We ran PBEsol on the neutral lanthanum vacancy (VLa) in C15 Mg$_2$La (24-atom cell) and found that its density of states within about 0.4 eV of the Fermi energy is 1.036 states/eV per atom. We ran PBE on Hf3SSe5 (Cm) (remark: doubtful) and found that its electron effective mass is 0.48 m₀. We ran r²SCAN on the (101) face of ruthenium nickel silicide RuNiSi$_4$ (P4/mmm) (15.9 Å film) and found that its work function φ is 5.15 eV. We ran vdW-DF-cx on the (11$\bar{2}$0) face of nickeline (NiAs) (P6$_3$/mmc) (5.5 Å film) and found that its density of states within about 0.4 eV of the Fermi energy is 0.675 states/eV per atom. We ran HSE06@PBE on the (001) face of stishovite (SiO$_2$) (P4$_2$/mnm) (12.1 Å film) and found that its computed direct band gap is 4.405 eV. Experiment gives bulk SiO2 (P42/mnm) an optical gap of 8.75 eV (single crystal, 290 K, optical absorption threshold). We ran PW91 on intermetallic TiRu$_2$Cu(110) surface (P4/mmm) (8.7 Å film) (remark: doubtful: it includes the strain energy of another functional's geometry) and found that its specific surface energy is 1.77 J/m^2. When rhombohedral Al$_4$C$_3$(11$\bar{2}$0) surface (6.7 Å film) is calculated with PBE, the IP is 4.74 eV. When Al$_4$P$_2$AsSb (Cm) is calculated with PET-OMAD-S+D3(BJ) (machine-learned potential), the average volume per atom is 22.3 Å³/atom. We ran RPBE+D3 on substitutional tellurium on the iodine site (TeI) in Na$_3$Cl$_2$I (P$\bar{3}$m1) (1 in 4) (remark: doubtful: the moment doesn't fit the electron count, so bands are partly filled on this k-mesh) and found that its total spin moment per cell is 0.777 μB and its largest on-site spin moment is 0.311 μB. When HfSiC$_2$(11$\bar{2}$0) surface (R3m) (5.0 Å film) is calculated with LDA, the electron affinity is 3.96 eV. When the titanium vanadium oxide TiVO$_4$ (Cm) is calculated with PBE, the ΔE$_f$ is -2.68 eV/atom. We ran GFN1-xTB (tight binding) on neutral antisite sulfur on the tungsten sublattice (SW) (site 2 of 2) in tungsten molybdenum sulfide W$_3$MoS$_8$ (P$\bar{6}$m2) (48-atom cell) (remark: doubtful) and found that its computed largest spacing between adjacent energy levels near the Fermi level is 0.258 eV. In the lab, Mo0.25W0.75S2 (alloy, P63/mmc) shows an optical gap of 1.9 eV (1 layer, reflectance contrast at room temperature). When a film, in (100) orientation, of intermetallic Pd$_2$Au$_3$ (about 8 Å thick ({211} on the underlying cubic axes), with Pt for the outermost Pd) is calculated with PBEsol, the work function φ is 5.60 eV. When rutile HfO$_2$(100) surface (12.1 Å film) is calculated with LDA, the electron affinity is 3.88 eV. Experiment gives HfO2 (phase not stated) an electron affinity of 2.7 eV. We ran PET-OMAD-S+D3(BJ) (machine-learned potential) on Bi2Sb2TeSe5 (Pm) and found that its ΔE$_f$ is -0.30 eV/atom. When the (010) surface of Cd3HgZnTe5 (Cm) (4.5 Å film) is calculated with HSE06@PBE, the electron affinity is 3.12 eV.